Computed values

Compound & Symmetry & Case & Functional & Remark & Result & measured \\
\hline
Pb2 S1 Se2 Zn1 & Imm2 & - & r2SCAN+SOC & - & mean electron mass 0.34 m_e & - \\
S2 Te1 & C2 & +3.6% biaxial strain in the (100) plane, other dimensions held & evGW0@PBEsol & - & calculated band gap 1.71 eV & - \\
Au5 Mn1 & P-62m & +4.5% shear strain between [0001] and [1-100] & DFT (r2SCAN) & without LO-TO splitting & top optical phonon 165 cm-1 & - \\
S2 Se4 Zr3 & P-3m1 & -2% biaxial strain in the (0001) plane & GFN1-xTB (tight binding) & doubtful: it relaxed to a cell whose proportions differ from the given one's by over 8%; without LO-TO splitting & top optical phonon 282 cm-1 & - \\
La1 N2 Ti1 & R-3m & - & r2SCAN+SOC & - & volume 13.0 Å³/atom & - \\
Au2 Cu1 P1 S4 & I-4 & - & PET-OMAD-S (machine-learned potential) & - & energy of formation -0.10 eV/atom & - \\
Cd1 Cu2 S4 Si1 & Pmn2$_{1}$ & +1.5% uniaxial strain along [010] & DFT (PBEsol) & - & volume 18.8 Å³/atom & unstrained Cd1 Cu2 S4 Si1 (Pmn21): volume 19.24 Å³/atom (diffraction) \\
Ca1 Se3 Zn2 & P3m1 & - & DFT (r2SCAN) & - & volume 26.3 Å³/atom & - \\
FeB-type TiSi & Pnma & -0.5% biaxial strain in the (001) plane & r2SCAN+D3(BJ) & - & density of states within about 0.2 eV of the Fermi level 0.268 states/eV per atom; energy relative to the unstrained cell 0.839 meV/atom; mean in-plane stress, positive in tension -1.784 GPa & - \\
Al1 O2 S1 Ti4 & P-6m2 & - & MACE-MPA-0 (machine-learned potential) & doubtful: it relaxed to a cell whose proportions differ from the given one's by over 8% & bulk modulus 155 GPa & - \\
Au1 Bi1 O1 Se1 & P4/nmm & - & r2SCANh & - & calculated smallest direct gap 1.230 eV & - \\
L12 ScAl3 & Pm-3m & - & DFT-LDA & - & density of states within about 0.4 eV of the Fermi level 0.319 states/eV per atom & - \\
Pd5 Se1 Zn1 & P4/mmm & - & PET-MAD-S 1.6 (machine-learned potential) & - & volume 15.7 Å³/atom & - \\
Ca1 O2 S1 Sn1 & P4mm & - & hybrid DFT (HSE06) & doubtful: it includes the strain energy of another functional's geometry & energy of formation -1.95 eV/atom & - \\
Br2 I1 K1 & R-3m & - & DFT (r2SCAN) & - & calculated smallest direct gap 2.242 eV & - \\
InGa4Sb5 & R3m & - & DFT (r2SCAN) & - & lowest optical phonon at the zone centre (negative if imaginary) 30.39 cm⁻¹; mean lattice thermal conductivity at 300 K 16.23 W/(m K); lattice thermal conductivity across the c axis at 300 K 17.93 W/(m K); mean lattice thermal conductivity at 300 K with a single isotope of each element 16.48 W/(m K) & Ga0.8In0.2Sb (alloy, F-43m): thermal conductivity 0.068 W/(cm K) (polycrystal, 300 K) \\
LaY2Ga & P4/mmm & - & DFT (PBEsol) & - & bulk modulus 43 GPa & - \\
Pd1 Ru1 Ti4 & P4/mmm & -3% biaxial strain in the (001) plane, other dimensions held & DFT (r2SCAN) & - & lowest optical phonon at the zone centre (negative if imaginary) 113.4 cm⁻¹ & - \\
Al1 B8 Ta1 Ti2 & P6/mmm & - & hybrid DFT (HSE06) & - & calculated band gap 0.00 eV & - \\
O4 Pb1 Zr1 & I-4m2 & on the lattice of ZrSnO4 & DFT-LDA & - & calculated smallest direct gap 2.451 eV & - \\
delafossite YCuO$_{2}$ & R-3m & - & TASK & - & calculated band gap 3.48 eV & YCuO2 (phase not stated): optical gap 3.5 eV \\
Cu2 Nb1 & I4/mmm & - & DFT (PBEsol) & without LO-TO splitting & top optical phonon 229 cm-1 & - \\
Al2 Ru1 Ti1 & F-43m & at 8 GPa & hybrid DFT (HSE06) & - & volume 13.6 Å³/atom & - \\
Ga1 N1 Zr2 & R3m & - & vdW-DF2 & - & calculated band gap 0.00 eV & - \\
Au8 Cr1 Zr1 & P4/m & on the lattice of ZrTiAu8 & DFT (r2SCAN) & doubtful & spin polarisation near the Fermi level 32.20 % & - \\
In3SbTe2 & Immm & - & DFT (PBEsol) & - & volume 28.5 Å³/atom & - \\
S3 Se3 Sn4 Zn2 & P3m1 & - & GAM & - & mean electron mass 0.38 m_e & - \\
Ca3 Cd2 P4 & C2/m & - & hybrid DFT (HSE06) & - & shear modulus (Hill average) 23.97 GPa; Young's modulus (Hill average) 62.99 GPa; Poisson's ratio (Hill average) 0.314; longitudinal speed of sound in a polycrystal 4.786 km/s; transverse speed of sound in a polycrystal 2.492 km/s; elastic Debye temperature 294.4 K & - \\
F3 O3 Rb3 W1 & R3 & - & DFT (r2SCAN) & - & volume 19.0 Å³/atom & - \\
WMoRu5Ag & Amm2 & - & rMS-RPBEl & - & density of states within about 0.2 eV of the Fermi level 0.735 states/eV per atom & - \\
Ba1 Pb1 Te2 & R3m & - & PET-MAD-S 1.6 (machine-learned potential) & - & elastic constant C44 24.02 GPa; Poisson's ratio (Hill average) 0.273; longitudinal speed of sound in a polycrystal 3.003 km/s; transverse speed of sound in a polycrystal 1.677 km/s; elastic Debye temperature 163.8 K & - \\
GeS2 & P42/nmc & - & r2SCAN+D3(BJ) & without LO-TO splitting & top optical phonon 464 cm-1 & - \\